Ta3Ti3CN2 (P3m1)
functional: HSE06
computed electronic band gap: 0.00 eV

Nb3W3AlSn (R3)
functional: r2SCAN
cell volume per atom: 16.9 Å³ per atom

rhombohedral germanium telluride, -0.5% uniaxial strain along [1-100]
functional: WC
cell volume per atom: 26.2 Å³ per atom
observed: unstrained GeTe (Fm-3m): volume 27.16 Å³/atom (diffraction)

KAgZn$_3$O$_4$ (Cm), +1.6% biaxial strain in the (010) plane
functional: HSE06
computed direct band gap: 1.674 eV
strain energy E$_s$: 3.404 meV/atom
mean biaxial stress (tension positive): 2.442 GPa

Mo$_2$RhC (P6$_3$/mmc)
functional: PBEsol
lowest zone-center optical phonon frequency (negative if imaginary): 62.16 cm-1
phonon contribution to the basal-plane electrical resistivity at 300 K: 23.68 micro-ohm cm
phonon-limited resistivity along the c axis at 300 K: 21.16 micro-ohm cm
electron-phonon coupling constant λ: 0.686
mean free path of electrons at 300 K: 3.302 nm

HfCo4Pt (F-43m)
functional: HSE06
cell volume per atom: 13.6 Å³ per atom

Cs$_2$Na$_2$OAt$_2$ (I4/mmm)
functional: SG4
m$_e$*: 0.25 m0

ZnHgTe2 (P-4m2)
functional: r2SCAN
remark: doubtful: two programs disagree under PBEsol
300 K lattice thermal conductivity (LTC) transverse to the c axis: 2.049 W m-1 K-1

Li$_2$BaCaAs$_2$ (P-3m1)
functional: vdW-DF3-opt2
formation energy: -1.09 eV atom⁻¹

CdZnSeTe (P3m1)
functional: Stillinger-Weber (force field)
lowest zone-center optical phonon frequency (negative if imaginary): 39.84 cm-1

ottemannite tin sesquisulfide, -1.5% biaxial strain in the (001) plane
functional: rVV10
strain energy E$_s$: 2.185 meV/atom
mean biaxial stress (tension positive): -0.968 GPa

Ti2CO (R3m)
functional: revTPSS
cell volume per atom: 10.0 Å³ per atom

LuCuO$_2$ (P6$_3$/mmc), -0.5% biaxial strain in the (10-10) plane
functional: r2SCAN
cell volume per atom: 14.4 Å³ per atom

Au$_2$Ag$_3$ (Immm)
functional: PBEsol
N(E) within ~0.2 eV of E$_F$: 0.255 states/eV per atom
Voigt–Reuss–Hill shear modulus: 36.18 GPa
Young's modulus (Voigt–Reuss–Hill average): 99.98 GPa
Hill-averaged Poisson ratio: 0.382
polycrystalline longitudinal elastic wave velocity v$_l$: 3.646 km s⁻¹
transverse elastic wave velocity in the polycrystal: 1.595 km s⁻¹

Y$_3$PdHg$_2$ (P-3m1)
functional: PET-OMAD-S (machine-learned potential)
formation energy: -0.68 eV atom⁻¹

NaGdSe$_2$ (R-3m), -1.6% biaxial strain in the (0001) plane
functional: PET-OMat-S (machine-learned potential)
remark: without LO-TO splitting
highest phonon wavenumber at q = 0 (without LO–TO splitting): 185 cm-1